Cu<sub>4</sub>Pd in P4<sub>2</sub>/m, no. 84 was studied in HSE06 hybrid DFT, where its calculated band gap equals 0.00 eV.
Within PET-OMat-S (machine-learned potential), NiPtBa<sub>2</sub>O<sub>6</sub> in Fm-3m, no. 225 is found to have a mean atomic volume of 13.7 A^3/atom.
Li3BiSe4 in I-42m was studied in r2SCAN meta-GGA (remark: doubtful), where its m<sub>e</sub>* equals 0.58 m_e.
Within r2SCAN meta-GGA, Al<sub>3</sub>Co<sub>4</sub>Si in P4/mmm, no. 123 (5 GPa) is found to have a mean atomic volume of 10.8 A^3/atom.
Ni<sub>4</sub>Pd<sub>5</sub> in Immm, no. 71 (-2% uniaxial strain parallel to [100]) was studied in r2SCAN meta-GGA, where its DOS near E<sub>F</sub> (about ±0.2 eV) equals 0.937 states/eV per atom, its near-E<sub>F</sub> spin polarization equals -69.69 %, its maximum spin magnetic moment on a single atom equals 0.997 μB, its total energy per atom referenced to zero strain equals 2.904 meV per atom and its σ<sub>uniaxial</sub> (tensile > 0) equals -3.529 GPa.
Within DFT-LDA, PtCo<sub>6</sub>Ir in P-6m2, no. 187 is found to have a compression modulus of 261 GPa.
Within r2SCAN meta-GGA, Ag8Ge in I4/mmm is found to have a compression modulus of 100 GPa.
CuGa4AlTe8 in P-42m was studied in HSE06 hybrid DFT, where its a-axis length equals 5.944 Å, its c equals 12.06 Å, its density ρ equals 5.418 g/cm^3, its average distance from each atom to its closest neighbor equals 2.616 Å, its shortest Al–X distance (X in the first shell) equals 2.637 Å and its maximum distance from Al to its first-shell neighbors equals 2.637 Å.
Within PBEsol+DMFT, Ti<sub>3</sub>Se<sub>2</sub>Te<sub>4</sub> in P-6m2, no. 187 is found to have a calculated band gap of 0.00 eV.
BeAs2 in C2/c (+1.6% biaxial strain in the (001) plane) was studied in DFT (PBEsol) (remark: doubtful: the gap is so narrow that the bands may be inverted), where its hole effective mass (harmonic mean over directions) equals 0.133 m_e.
SnCu<sub>2</sub>BaGe in I4mm, no. 107 was studied in r2SCAN+SOC, where its DOS near E<sub>F</sub> (about ±0.2 eV) equals 0.377 states/eV per atom.
Within DFT-LDA, TaNbI6Br2 in C2 (+0.75% uniaxial strain along [010]) (remark: doubtful: the gap is so narrow that the bands may be inverted) is found to have a hole effective mass (harmonic mean over directions) of 0.791 m_e.
Within evGW0@PBEsol, CdPb<sub>3</sub>Se<sub>4</sub> in Amm2, no. 38 (2 GPa) is found to have a median of the optical transition energies of 3.159 eV.
Mo<sub>3</sub>Ge in P6<sub>3</sub>/mmc, no. 194 was studied in r2SCAN meta-GGA, where its density ρ equals 9.818 g/cm^3, its average distance from each atom to its closest neighbor equals 2.710 Å, its a-axis length equals 5.499 Å, its c equals 4.656 Å and its mean distance between the molybdenum site and the 12 closest atoms equals 2.781 Å. Experimentally, Mo3Ge (cubic, Pm-3n) has a density of 9.7 g/cm³.
Within PET-OMat-S (machine-learned potential), MnPd4 in P-1 (+1% uniaxial strain along [010]) is found to have a total energy per atom referenced to zero strain of 0.581 meV per atom and a σ<sub>uniaxial</sub> (tensile > 0) of 1.238 GPa.
COTe in R3m (at 1 GPa) was studied in optB88-vdW, where its min. optical phonon freq. at Γ (imag. as negative) equals 110.8 cm-1.
Within r2SCAN meta-GGA, SnScH<sub>5</sub> in Immm, no. 71 is found to have a DOS near E<sub>F</sub> (about ±0.2 eV) of 0.116 states/eV per atom.
MnIn<sub>3</sub>Ca<sub>2</sub>S<sub>8</sub> in R-3m, no. 166 was studied in DFT (PBEsol), where its magnetic moment equals 0.29 μB per atom.
Within HSE06 hybrid DFT, Al<sub>2</sub>Li<sub>5</sub>Ca<sub>2</sub> in P4/mmm, no. 123 (remark: doubtful: it includes the strain energy of another functional's geometry) is found to have a formation energy from the elements of -0.01 eV per atom.
Within mTASK, Zr<sub>2</sub>SOH<sub>2</sub>Br<sub>2</sub> in Pm, no. 6 is found to have a m<sub>e</sub>* of 1.94 m_e.
In<sub>6</sub>TeSe<sub>2</sub>S<sub>3</sub> in P3m1, no. 156 (-1% uniaxial strain parallel to [11-20]) was studied in rev-vdW-DF2, where its calculated band gap equals 0.00 eV.
ZnN<sub>6</sub> in C2, no. 5 (4 GPa) was studied in vdW-DF2 (remark: doubtful), where its m<sub>e</sub>* equals 1.02 m_e.
GaAl<sub>2</sub>InAs<sub>2</sub>Sb<sub>2</sub> in Cm, no. 8 was studied in WC (remark: doubtful: it includes the strain energy of another functional's geometry), where its formation energy from the elements equals -0.21 eV per atom.
Al<sub>3</sub>B<sub>2</sub>Sb<sub>5</sub> in I-4m2, no. 119 (biaxial ε<sub>∥</sub> = -3%, (001) plane) was studied in sX-LDA, where its calculated band gap equals 0.50 eV.
Within r2SCAN meta-GGA, ZnHg<sub>2</sub>MgSe<sub>4</sub> in Ama2, no. 40 (remark: doubtful: it includes the strain energy of another functional's geometry) is found to have an energy relative to the I-42m ordering of 9.715 meV per atom.
AlPt<sub>4</sub>CoRu<sub>2</sub> in P4/mmm, no. 123 was studied in PBEsol+DMFT (remark: not the ground state), where its long-time d-shell moment in the paramagnet (maximum over sites) equals 1.259 μB, its largest instantaneous d-shell magnetic moment equals 1.801 μB and its quasiparticle mass renormalization equals 1.924.
Ir4In3Sn3 in P2/m was studied in PET-MAD-S 1.6 (machine-learned potential), where its formation energy from the elements equals -0.22 eV per atom.
VTiHfS<sub>6</sub> in P3m1, no. 156 (fixed HfTiVSe<sub>6</sub> cell) was studied in DFT-LDA, where its DOS near E<sub>F</sub> (about ±0.2 eV) equals 0.339 states/eV per atom, its near-E<sub>F</sub> spin polarization equals 83.91 % and its maximum spin magnetic moment on a single atom equals 1.077 μB.
Within PET-OMAD-S+D3(BJ) (machine-learned potential), C<sub>6</sub>H<sub>4</sub>BBrO<sub>2</sub> in C2/c, no. 15 (biaxial ε<sub>∥</sub> = -2.25%, (001) plane) is found to have a total energy per atom referenced to zero strain of 1.276 meV per atom and an average of the two in-plane principal stresses (tension taken as positive) of -0.933 GPa.
Ag3SCl2 in Immm was studied in r2SCAN meta-GGA, where its DOS near E<sub>F</sub> (about ±0.2 eV) equals 0.364 states/eV per atom.
Within DFT (PBEsol), Ag3PS4 in Pmn21 is found to have a mean atomic volume of 20.6 A^3/atom. When Ag3PS4 (Pmn21) is measured, the volume is 21.32 Å³/atom (diffraction).
CeNiMg in P-62m was studied in HSE06 hybrid DFT, where its calculated band gap equals 0.00 eV.